Task: estimate the r2SCAN+D4 result for fluorite-type lanthanum dihydride (Fm-3m).
Answer: average DOS within approximately ±0.2 eV of the Fermi level 0.301 states/eV per atom, average Fermi velocity 5.379 10⁵ m/s, intraband plasma frequency ω_p (isotropic average) 4.018 eV and orientation-averaged ρλ product 17.12 10⁻¹⁶ Ω m²
Measurements on LaH2 (Fm-3m) find a plasma energy of 3.88 eV (film, ellipsometry).

Task: estimate the GGA-PBEsol result for NbPd2Sn (Fm-3m).
Answer: lowest q = 0 optical phonon frequency ν_opt (minus sign if imaginary) 102.7 1/cm

Q: What does HSE give for scheelite-type barium molybdate(VI) (I4_1/a)?
A: The calculated band gap is 5.52 eV.
In experiments on BaMoO4 (I41/a), the optical gap is 4.43 eV (at an unstated temperature, by optical absorption, on a single crystal).

Q: What does r²SCAN give for Mo2Co3Ni intermetallic (P-6m2)?
A: The average DOS within approximately ±0.2 eV of the Fermi level is 0.933 states/eV per atom, the degree of spin polarisation around E_F is -34.67 % and the largest on-site spin moment is 1.662 μ_B.